DFT results

Li4Mg (space group C2/m), (100)-oriented surface, 20.5 Å slab by SevenNet-0 (machine-learned potential) -> γ_surf 0.4 J m⁻²
delafossite silver indium oxide (space group R-3m), (11-20)-oriented surface, 8.2 Å slab by HSEsol -> theoretical minimum direct band gap 1.656 eV [expt.: bulk AgInO2 (3-layer polytype, R-3m): smallest direct gap 3.0 eV (powder, diffuse reflectance)]
Y4PS3 (space group Pm-3m) by DFT (LDA) (remark: doubtful) -> ΔE_mix vs. Fm-3m YS and Fm-3m YP -40.93 meV atom⁻¹
Sc4AlGaN6 (space group C2/m), (010)-oriented surface, 9.2 Å slab by DFT (r2SCAN) -> E_vac − E_CBM 2.2 eV
Ni2P (space group P-62m), (10-10) surface, 20.1 Å film by DFT (LDA) -> work function φ 5.1 eV
HfZrO4 (HZO) (space group Pmmn), (100)-oriented surface, 5.4 Å slab by MACE-MPA-0 (machine-learned potential) -> γ_surf 1.6 J m⁻²
CuSe2 (copper diselenide) (space group Pnnm), (100)-oriented surface, 12.7 Å slab by DFT-PBE -> mean nearest-neighbor separation 2.409 Å, film thickness t from the outermost nuclear positions 11.98 Å, separation of the closest pair of atoms 2.367 Å
Sr2Al3InS8 (space group Pm) by WC (remark: doubtful) -> electron effective mass 1.20 m0